Calculated properties

When elpasolite K2NaYF6 is calculated with hybrid DFT (HSE06), the computed E_gap is 8.6 eV.
When NaYSi2O6 in P2_1/c, no. 14 is calculated with DFT (r2SCAN), the computed E_gap is 5.5 eV.
We ran r²SCAN+rVV10 on barium strontium bismuth sulfide (BaSrBiS4) in P-1, no. 2 and found that its computed E_gap is 0.9 eV.
When copper thiophosphate (Cu3PS4) in Pmn2_1, no. 31 is calculated with an optimally tuned hybrid with spin-orbit coupling, the computed E_gap is 2.4 eV.
We ran hybrid DFT (HSE06) on (SCl3)(BCl4) in R3m, no. 160 and found that its computed E_gap is 3.3 eV.
We ran DFT (r2SCAN) on MnCoNiSb in F-43m and found that its computed E_gap is 0.0 eV.
We ran r²SCAN+rVV10 on lanthanum lutetium selenide (LaLuSe3) in Pnma, no. 62 and found that its computed E_gap is 0.7 eV.
We ran DD-RSH-CAM on lacroixite (NaAl(PO4)F) and found that its computed E_gap is 10.7 eV.
We ran hybrid DFT (HSE06) on Li2Be2O3 in Pnnm and found that its computed E_gap is 7.8 eV.
We ran DD-r²SCANH with spin-orbit coupling on Ba2MgAs2O6 in R-3m, no. 166 and found that its computed E_gap is 5.6 eV.
When Y2TeSe2 in C2/m, no. 12 is calculated with hybrid DFT (HSE06), the computed E_gap is 1.3 eV.
We ran hybrid DFT (HSE06) on urania (UO2) in Fm-3m, no. 225 and found that its computed E_gap is 2.4 eV. In experiments on it, the band gap is 2.0 eV (fluorite).